Calculated properties

gadolinium(III) arsenate [I41/a] | DFT (r2SCAN) | atomic volume 12.1 Å³/atom
GaCoMn2 [P4/mmm] | MS2 | atomic volume 12.5 Å³/atom
KCd2Mg2As3 [R-3m] | DFT-PBEsol | atomic volume 25.3 Å³/atom
GaBi2SbTe6 [Cm] | r2SCAN+rVV10 | atomic volume 33.4 Å³/atom
UAsTe [P4/nmm] | HISS | atomic volume 25.5 Å³/atom; vs measured: volume = 25.36 Å³/atom (diffraction)
Zn5Cd3S4Se4 [P3m1] | DFT-PBEsol | atomic volume 22.7 Å³/atom
Co3U [R-3m], (0001)-plane biaxial strain: +4.5% | DFT-PBEsol | atomic volume 13.4 Å³/atom
magnesium monosulfide [P3m1] | vdW-DF3-opt2 | atomic volume 22.7 Å³/atom; vs measured: MgS (Fm-3m): volume = 17.61 Å³/atom (diffraction)
RhSi4O10 [P4/ncc] | BEEF-vdW | atomic volume 14.6 Å³/atom
Y2LaB6 [R-3m], (0001)-plane biaxial strain: +3% | DFT-PBEsol | atomic volume 13.0 Å³/atom
ScGaY4N6 [C2/m] | DFT-PBEsol | atomic volume 13.1 Å³/atom
GaZr4Si [I422], under an applied pressure of 1.5 GPa | hybrid DFT (HSE06) | atomic volume 19.6 Å³/atom
GaCd2CuS4 [Pmn21] | PET-OMat-S (machine-learned potential) | atomic volume 22.4 Å³/atom
HfAl2MnO6 [R3] | hybrid DFT (HSE06) (remark: not the ground state) | atomic volume 9.9 Å³/atom
wurtzite-stannite Cu2HgGeS4 [Pmn21], +1.5% biaxial strain in the (010) plane | DFT (r2SCAN) | atomic volume 20.2 Å³/atom; vs measured: unstrained Cu2HgGeS4 (I-42m): volume = 19.84 Å³/atom (diffraction)
Zn3Hg2S2Te3 [R3m], uniaxial strain ∥ [1-100]: +3% | N12 | atomic volume 27.5 Å³/atom